Calculated properties

Compound  Symmetry  Case  Method  Remark  Result  experimental value
TiRhCoZn(110) slab  #216  10.4 Å film  PBEsol  -  E<sub>vac</sub> − E<sub>F</sub> 4.63 eV  -
HfTiNi<sub>2</sub>SiGe  #8  -  LDA  doubtful: it includes the strain energy of another functional's geometry  formation energy referenced to the R3m phases of HfTiNi<sub>2</sub>Si<sub>2</sub> and HfTiNi<sub>2</sub>Ge<sub>2</sub> -1.183 meV/atom  -
CoPSe(001) slab  #198  8.3 Å film  HSEsol  -  calculated lowest direct bandgap 1.025 eV  -
MgRuNiAl(110) slab  #216  12.6 Å film  r²SCAN+rVV10  -  E<sub>vac</sub> − E<sub>F</sub> 4.45 eV  -
LaCo  P63/mmc  -  PBEsol  -  lattice parameter a 4.668 Å; cell parameter along the c axis 4.567 Å  -
Ba<sub>2</sub>SnBi<sub>2</sub>  #127  -  MGGAC  doubtful  density of states within about 0.2 eV of the Fermi energy 0.377 states/eV per atom  -
Au<sub>2</sub>Zn<sub>3</sub>Sn<sub>2</sub>  #194  Ga at the Au position (11-fold site), 1 in 12  optB88-vdW  -  density of states within about 0.4 eV of the Fermi energy 0.322 states/eV per atom  -
Zr<sub>3</sub>GeSi  #12  neutral Zr vacancy (next to 4 Ge and 2 Si), 30-atom cell, from the pure elements  SOGGA11  doubtful: it includes the strain energy of another functional's geometry  defect formation energy 3.39 eV  -
Y<sub>3</sub>RhGa<sub>3</sub>Si<sub>2</sub>  #157  -  HSE06  -  density of states within about 0.4 eV of the Fermi energy 0.214 states/eV per atom  -
beta-MgMoO<sub>4</sub>  -  Se at the O position (site 1 of 5), 1 in 32  RS-DDH  -  calculated largest gap near E<sub>F</sub> 5.434 eV; calculated energy gap between occupied and unoccupied states 5.434 eV  MgMoO4 (C2/m): optical gap = 4.97 eV (the energy at which the edge's Urbach tails converge, from 100 to 500 K, by optical absorption, on a single crystal)
matlockite-type BaFI  #129  S at the I position, 12.5% S  PBEsol  -  total spin moment m<sub>s</sub> of the cell 1 μB; largest single-site spin moment (m<sub>max</sub>) 0.423 μB  -
Ga<sub>7</sub>P<sub>2</sub>AsSb<sub>4</sub>  #160  neutral P self-interstitial, 42-atom cell, from the pure elements  PBEsol  doubtful: it relaxed to a cell whose proportions differ from the given one's by over 8%  defect formation energy 1.69 eV  -
VZn2Ga  P4/mmm  neutral Ga vacancy, 32-atom cell  r2SCAN  -  density of states within about 0.4 eV of the Fermi energy 0.406 states/eV per atom  -
Cr8N  P42/mnm  -  SCAN+rVV10  doubtful: the cells may be in different spin or electronic states, so their differences needn't come from the stated change  density of states within about 0.4 eV of the Fermi energy 0.865 states/eV per atom  -
In<sub>4</sub>AlPSb<sub>4</sub>  #8  neutral Al on the In site (site 4 of 4), 30-atom cell  HSE06  -  calculated largest gap near E<sub>F</sub> 0.680 eV; calculated energy gap between occupied and unoccupied states 0.680 eV  -
Co<sub>2</sub>PtNiCu<sub>4</sub>  #156  -  r2SCAN  -  lattice parameter a 2.560 Å; cell parameter along the c axis 16.86 Å; theoretical density 10.86 g cm⁻³; average nearest-neighbor distance ⟨d<sub>NN</sub>⟩ 2.525 Å; separation of the closest pair of atoms 2.487 Å  -